* ScGaYAlN₄ in Pm: r²SCAN ε_∞ (isotropic average) 5.757, zero-frequency electronic refractive index (directional average) 2.399
* Al2GaBAs4 in P-42m: PBEsol (remark: doubtful) ε_∞ (isotropic average) 12.20, zero-frequency electronic refractive index (directional average) 3.493
* RbMgCl₃ in P6₃/mmc: PBE ε_∞ (isotropic average) 2.570
* Cs₂Pt₃S₄ in Fmmm: PBEsol ε_∞ (isotropic average) 6.329, zero-frequency electronic refractive index (directional average) 2.516
* ScAlO₃ in R3c: PW91 ε_∞ (isotropic average) 4.176, zero-frequency electronic refractive index (directional average) 2.043, refractive index difference n_e − n_o -0.064
* TiGeAs₂O in P2₁: PBE (remark: doubtful) ε_∞ (isotropic average) 18.58, zero-frequency electronic refractive index (directional average) 4.310
* MgGeO3 in C2/m: PBEsol ε_∞ (isotropic average) 3.426, zero-frequency electronic refractive index (directional average) 1.851; vs observed: MgGeO3 (phase not stated): refractive index 1.759 (at 589 nm, greatest principal value)
* HfTi₂ZrO₈ in P422: PBEsol ε_∞ (isotropic average) 6.190, zero-frequency electronic refractive index (directional average) 2.488, refractive index difference n_e − n_o 0.145
* Al₄ZrTiO₁₀ in Amm2: r²SCAN ε_∞ (isotropic average) 3.642, zero-frequency electronic refractive index (directional average) 1.908
* Sc₂GaN₃ in Cmc2₁: r²SCAN ε_∞ (isotropic average) 6.488, zero-frequency electronic refractive index (directional average) 2.547
* ferroelectric LiNbO₃ in R3c: LDA ε_∞ (isotropic average) 5.466, zero-frequency electronic refractive index (directional average) 2.338, refractive index difference n_e − n_o -0.035; vs observed: electronic permittivity 4.5 (single crystal, at 1060 nm, square of refractive index at 1.06 um), refractive index 2.286 (single crystal, n0), size of the birefringence 0.086 (single crystal, at 633 nm)
* ZnSiN₂ in P3m1: PBE (remark: doubtful) ε_∞ (isotropic average) 5.844
* LiBiS2 in R-3m: PBE ε_∞ (isotropic average) 9.576, zero-frequency electronic refractive index (directional average) 3.095
* zinc blende BeS: PBE ε_∞ (isotropic average) 5.261, zero-frequency electronic refractive index (directional average) 2.294, refractive index difference n_e − n_o 0.000
* Sr₂HfTiO₆ in I4/m: PBEsol ε_∞ (isotropic average) 5.251
* Ba₂ZrTiO₆ in P4mm: PBEsol ε_∞ (isotropic average) 5.361, zero-frequency electronic refractive index (directional average) 2.315, refractive index difference n_e − n_o -0.091
* rhombohedral BaTiO₃: PBE ε_∞ (isotropic average) 5.516, zero-frequency electronic refractive index (directional average) 2.349, refractive index difference n_e − n_o -0.146; vs observed: BaTiO3 (P4mm): electronic permittivity 5.76 (approximate, square of visible refractive index 2.4), size of the birefringence 0.097 (single crystal, at 450 nm); BaTiO3 (perovskite, P4mm): refractive index 2.4
* ZnTe in F-43m: r²SCAN ε_∞ (isotropic average) 7.847; vs observed: electronic permittivity 7.28
* Cs₂PdHgICl₅ in I4mm: PBE ε_∞ (isotropic average) 4.599, zero-frequency electronic refractive index (directional average) 2.144
* Mg₂GeSiN₄ in P2₁: r²SCAN ε_∞ (isotropic average) 4.352, zero-frequency electronic refractive index (directional average) 2.086
* antiferrodistortive SrTiO₃: PBEsol ε_∞ (isotropic average) 6.373, zero-frequency electronic refractive index (directional average) 2.524; vs observed: SrTiO3 (Pm-3m): refractive index 2.41 (visible light); SrTiO3 (perovskite, Pm-3m): electronic permittivity 5.2
* KRbSr₂Cl₆ in Cmmm: PBE ε_∞ (isotropic average) 2.466, zero-frequency electronic refractive index (directional average) 1.570
* KNa₂SbS₄ in I-42m: r2SCAN+D3(BJ) ε_∞ (isotropic average) 4.050, zero-frequency electronic refractive index (directional average) 2.012, refractive index difference n_e − n_o -0.010
* Mg₃TeSe₂ in Cmc2₁: PBEsol ε_∞ (isotropic average) 5.094, zero-frequency electronic refractive index (directional average) 2.257